InGa3P4 (space group Amm2) was studied in GFN1-xTB (tight binding), where its average volume per atom equals 23.2 Å³ per atom.
GaAgSeTe (space group Cc, no. 9) was studied in PBEsol, where its average volume per atom equals 27.0 Å³ per atom.
Within SevenNet-0 (machine-learned potential), CdPdSr2O4 (space group P4/mmm, no. 123) is found to have an average volume per atom of 18.6 Å³ per atom.
Within PET-OMat-S (machine-learned potential), AlFe2Mn (space group I4/mmm, no. 139) ((100)-plane biaxial strain: +1%) is found to have an average volume per atom of 11.6 Å³ per atom.
cubic Ti3Sb was studied in PET-OMAD-S (machine-learned potential), where its average volume per atom equals 17.1 Å³ per atom. In experiments on Ti3Sb (Pm-3n), the volume is 17.76 Å³/atom (diffraction).
Within PET-OMat-S (machine-learned potential), VNbS4 (space group Cmmm) (at 8 GPa) is found to have an average volume per atom of 17.8 Å³ per atom.
Within PET-OMAD-S (machine-learned potential), K6Cl5I (space group Cmmm) is found to have an average volume per atom of 32.8 Å³ per atom.
Within PET-MAD-S 1.6 (machine-learned potential), elpasolite Cs2NaLaCl6 (space group Fm-3m) is found to have an average volume per atom of 33.1 Å³ per atom.
Within PBEsol, NbHf4N5 (space group I4/mmm, no. 139) is found to have an average volume per atom of 11.2 Å³ per atom.
Within PBE, Li2TiWO6 (space group R3) (at 3 GPa) is found to have an average volume per atom of 10.5 Å³ per atom.
Within PET-OMAD-S (machine-learned potential), V2O5 (space group P21/c) is found to have an average volume per atom of 14.0 Å³ per atom. When V2O5 (Pmmn) is measured, the volume is 12.80 Å³/atom (292 K, diffraction).
Within PBEsol, NbTaO5 (space group P21/m, no. 11) ((001)-plane biaxial strain: -4.5%) is found to have an average volume per atom of 13.1 Å³ per atom.
InTe (space group Fm-3m, no. 225) was studied in PBE, where its average volume per atom equals 31.1 Å³ per atom. Measurements on it find a volume of 29.22 Å³/atom (diffraction).
ordered In0.5Ga1.5O3 (space group Cm, no. 8) ((100)-plane biaxial strain: -1.6%) was studied in GFN1-xTB (tight binding), where its average volume per atom equals 12.3 Å³ per atom.
AlIn3P2As2 (space group Cm, no. 8) ((100)-plane biaxial strain: +3%) was studied in CHGNet 0.3.0 (machine-learned potential), where its average volume per atom equals 26.6 Å³ per atom.
PtMo (space group Pm-3m, no. 221) was studied in PBE, where its average volume per atom equals 16.0 Å³ per atom.